Computed values

Within Eliashberg theory (on r²SCAN's linear response, with PBEsol's spin-orbit correction), monoclinic LiSn₄Se₅ (#12) (spin-orbit: if heavy) is found to have a clean-limit coherence length (r2SCAN, with any SOC correction) of 57 nm, a relative spread of the superconducting gap over the Fermi surface (r2SCAN, with any SOC correction) of 28 % and a λ_ep⟨(ħω)²⟩ in r²SCAN, including any correction for spin–orbit coupling of 97 meV².

Within DFT-r2SCAN, orthorhombic HfOsSi (#46) is found to have a mass density of 14.13 g/cm3, an E_hull (compound itself excluded from the hull) of -115 meV atom⁻¹, a cohesive energy per atom of 7.29 eV per atom and a D(E_F) of 0.26 per eV per atom.

B2 MnHg was studied in revTPSS, where its mean atomic volume equals 17.1 Å³ per atom. In experiments on MnHg (Pm-3m), the volume is 18.38 Å³/atom (diffraction).

rhombohedral In₃Te₄ (#166) was studied in DFT-r2SCAN, where its spectral bandwidth of optical hyperbolicity equals 0.27 eV, its C*_ab equals 5, its L* equals 73, its a* (+ red, − green) equals 1, its b* value equals -5 and its smallest principal plasma frequency ħω_p equals 1.95 eV.

Within DFT-r2SCAN, cubic elemental thallium (#229) (NSP calculation) is found to have a mass density of 11.31 g/cm3, a cohesive energy per atom of 2.08 eV per atom and a D(E_F) of 0.447 per eV per atom. Experiment gives Tl (P63/mmc) a cohesive energy of 186 kJ/mol, or 1.93 eV per atom (standard atomisation enthalpy). Experiment gives Tl (β, Im-3m) a density of 11.54 g/cm³.

triclinic Na₂LiMn(CO₃)(PO₄) (#1) was studied in r²SCAN+U, where its highest magnetic moment on any atom equals 4.24 μ_B, its magnetisation μ_0M equals 0.00 T and its ferromagnetic stabilization energy relative to the lowest competing magnetic order equals -3 meV per magnetic atom.

Within DFT-HSE06, CdPo (F-43m) is found to have a calculated smallest direct band-gap energy E_g,dir of 0.14 eV, a mass density of 6.92 g/cm3 and an E_hull (compound itself excluded from the hull) of -224 meV atom⁻¹. In experiments on it, the density is 7.2 g/cm³ (sphalerite).

Within DFT-r2SCAN, orthorhombic Pd₇Se₄ (#18) is found to have a mean atomic volume of 17.6 Å³ per atom.

orthorhombic Cu₂SiSe₂S (#36) was studied in B3LYP (remark: without LO-TO splitting), where its top zone-centre optical mode equals 438 cm^-1.

A (001)-oriented surface of MnP-type palladium monogermanide was studied in r²SCAN+rVV10, where its work function equals 4.67 eV.

Within DFT-HSE06, ilmenite-type manganese metastannate (#148) is found to have a calculated smallest direct band-gap energy E_g,dir of 2.46 eV.

hexagonal tungsten(IV) sulfide (#194) was studied in HSE06+D3, where its net spin moment equals 0.00 Bohr magnetons per atom.

orthorhombic Rb₂HfO₃ (#63) was studied in r²SCAN0, where its electronic contribution to the dielectric constant equals 2.80, its frequency of the softest optical mode at the Brillouin-zone center equals 15 cm^-1 and its frequency of the highest optical mode at the Γ point (LO–TO splitting included) equals 769 cm^-1.

A (111̄)-oriented surface of monoclinic V₅C₂ (#15) was studied in DFT-r2SCAN, where its work function equals 3.74 eV.

Within r²SCAN+rVV10, hexagonal cadmium(II) selenide is found to have a highest principal lattice thermal conductivity (LTC) at 300 K from an r2SCAN phonon BTE calculation of 5.56 W/m-K.

Within DFT-r2SCAN, a (133̄)-oriented surface of monoclinic HgCd₂S₃ (#9) is found to have a surface energy γ of 0.39 J/m2.

tetragonal Cd₂SnSe₄ (#82) was studied in TASK, where its calculated E_gap equals 1.91 eV.

AlTa2O6 (Cmmm) was studied in DFT-r2SCAN (remark: without LO-TO splitting), where its top zone-centre optical mode equals 852 cm^-1.

monoclinic Tb₂PdO₄ (#14) was studied in DFT-HSE06 (remark: 4f levels left out), where its calculated smallest direct band-gap energy E_g,dir equals 1.99 eV.

Within r²SCAN+rVV10, rhombohedral Ba₃ZnO₄ (#167) is found to have an a-axis lattice thermal conductivity at 300 K (r2SCAN, phonon BTE) of 2.25 W/m-K, a component of the lattice thermal conductivity tensor along b at 300 K (DFT-r2SCAN, BTE) of 2.25 W/m-K, a phonon thermal conductivity along the c axis at 300 K from r2SCAN Boltzmann transport calculations of 2.21 W/m-K, a κ-weighted median phonon MFP (r2SCAN, BTE, 300 K) of 15.8 nm, a κ_L (avg., isotopically pure, 300 K, r2SCAN-BTE) of 2.24 W/m-K and a Γ_4ph/Γ_total of heat-carrying phonons at 300 K (r2SCAN, BTE) of 8.0 %.

Within r²SCAN+rVV10, rhombohedral TlYTe₂ (#166) is found to have a mean atomic volume of 34.1 Å³ per atom.

Within DFT-r2SCAN, monoclinic Ba₃Ti₃O₈ (#12) is found to have an incompressibility of 145 GPa.

tetragonal CuIn₃P₂S₂ (#115) was studied in DFT-r2SCAN, where its a-axis lattice thermal conductivity at 300 K (r2SCAN, phonon BTE) equals 8.78 W/m-K, its component of the lattice thermal conductivity tensor along b at 300 K (DFT-r2SCAN, BTE) equals 8.78 W/m-K, its phonon thermal conductivity along the c axis at 300 K from r2SCAN Boltzmann transport calculations equals 6.64 W/m-K, its κ-weighted median phonon MFP (r2SCAN, BTE, 300 K) equals 150.6 nm, its κ_L (avg., isotopically pure, 300 K, r2SCAN-BTE) equals 8.09 W/m-K and its Γ_4ph/Γ_total of heat-carrying phonons at 300 K (r2SCAN, BTE) equals 18.8 %.

orthorhombic MgCdSe₂ (#33) (temperature: 300) was studied in DFT-r2SCAN, where its phonon thermal conductivity along the c axis at 300 K from r2SCAN Boltzmann transport calculations equals 5.33 W/m-K and its κ_L(isotopically pure)/κ_L(natural) − 1 (r2SCAN, 300 K) equals 2.36 %.